Compound  Symmetry  Case  Functional  Remark  Calculated bandgap energy [eV]  observed
AlIn₂N₅Y₂  #166  +2% equibiaxial strain in (0001)  DFT (PBEsol)  -  1.23  -
AsCd₂RbSe  #119  -  r2SCAN+D3(BJ)  -  0.00  -
N₄Si₂Ti  #160  -  DFT (PBEsol)  -  1.59  -
SnHf3O8  C2/m  on the lattice of SnGe3O8  DFT (PBE)  doubtful: the cells may differ in a second way, such as a distortion that only some of them made, so their differences needn't come from the stated change  3.75  -
HfO₆Pb₂Ru  #12  -  r2SCAN+rVV10  -  0.00  -
InLiPt₂  #123  lattice parameters set to Pt₂CuIn values  DFT (PBEsol)  -  0.00  -
InTe  -  two-dimensional (2D) nanosheet  PBE+D4  -  1.60  -
SSeV  #156  -0.8% equibiaxial strain in (0001)  PBE+D3(BJ)  -  0.00  -
ordered In₀.₅Ga₀.₅N  #26  ε_[001] = -1%, uniaxial  HSE06@PBE  -  1.46  In0.5Ga0.5N (alloy, wurtzite, P63mc): band gap 1.75 eV (film, 295 K, optical absorption)
AlCuNi  #8  ε_[001] = -2.4%, uniaxial  DFT (PBEsol)  -  0.00  -
AlInO₃  #8  -3% equibiaxial strain in (001)  revPBE+D3  -  1.61  -
BrCl₂K₃  #187  lattice parameters set to Rb₃Cl₂Br values  HSE06@PBE  -  5.10  -
O₄TaV  #115  -  DFT (PBE)  doubtful: the gap is so narrow that the bands may be crossed or inverted  0.13  -
MgCd2HgTe4  Pm  -1.5% uniaxial strain along [010]  rSCAN  -  1.05  -
HfO₄Sn  #65  +2.4% biaxial (001) strain at constant perpendicular cell length  DFT (PBEsol)  -  1.96  -
O₂W  #136  lattice parameters set to RuO₂ values  WC  -  0.00  -
C₂Nb₄PbZn  #187  -  DFT (PBE)  -  0.00  -
Ag₃Ba₂O₆Y  #123  -  r2SCAN meta-GGA  -  0.00  -
AgBiO₂  #166  -  DFT (PBE)  -  0.90  -
ordered Ge₂PBr₀.₅Cl₀.₅  -  two-dimensional (2D) nanosheet, +6% in-plane uniaxial strain perpendicular to the shortest lattice vector  HSE06 hybrid DFT  -  1.60  -
CdSnP2  R3m  -  DFT (PBE)  -  0.00  CdSnP2 (chalcopyrite, I-42d): band gap 1.17 eV (direct, lowest interband transition A)
Rb2AuInBr6  Fm-3m  -  HSE06 hybrid DFT  -  0.00  -
ordered Al₀.₇₅In₀.₂₅P  #215  +1% equibiaxial strain in (001)  HSE06@PBE  -  2.30  -
GeSb2S4  I-4m2  -  rSCAN  -  0.00  -
ordered Mg₀.₇₅Zn₀.₂₅O  #47  ε_[100] = -2%, uniaxial  HSE06@PBE  -  5.02  -
rutile O₂Ti  -  applied [001]–[100] shear of +4.5%  HSE03  -  3.07  unstrained O2Ti (rutile, P42/mnm): band gap 3.03 eV (bulk)
GeO₄Ti  #149  +1% equibiaxial strain in (0001)  r2SCAN meta-GGA  -  4.45  -
MnNiP  #189  +0.8% equibiaxial strain in (112̄0)  DFT (PBEsol)  -  0.00  -
MgSn₃  #65  lattice parameters set to MgIn₃ values  revTPSS  -  0.00  -
ordered HgSe₀.₅Te₀.₅  #160  -  r2SCAN meta-GGA  -  0.00  -
Ga₂S₂Te  #139  -  DFT (PBEsol)  -  0.00  -
C₂Mo₃P  #155  +2% equibiaxial strain in (0001)  revPBE  -  0.00  -